Formula, Space group, measured, Functional, Debye temperature (elastic) [K]
Sc6GeS5, C2/m, -, DFT (r2SCAN), 504.6
BaRh2In5, Immm, -, DFT-PBEsol, 208.6
YSbO3, R3m, -, MACE-MPA-0+D3(BJ) (machine-learned potential), 308.5
MnP-type nickel monosilicide, Pnma, "Debye temperature 497 K (single crystal, calorimetric, T^3 term of the low-temperature specific heat)", hybrid DFT (HSE06), 434.2
BaSrF2, R-3m, -, DFT-PBEsol, 222.4
Ta2V2GaGe, C2/m, -, PET-OMat-S (machine-learned potential), 380.3
ZrRhAg2, I4/mmm, -, DFT-PBEsol, 313.6
NaCoNi2O6, C2/m, -, DFT-PBEsol, 447.1